Computed values

[DFT-LDA] arsenic(II) sulfide (AsS) (#36), at 4.5 GPa: near-Fermi-level density of states (DOS, window half-width ≈ 0.4 eV) = 0.365 states/eV per atom
[DFT (PBEsol)] zinc-blende magnesium telluride, at 3 GPa: volume per atom = 31.1 Å³ per atom; vs observed: MgTe (P63mc) at ambient pressure: volume = 32.42 Å³/atom (diffraction)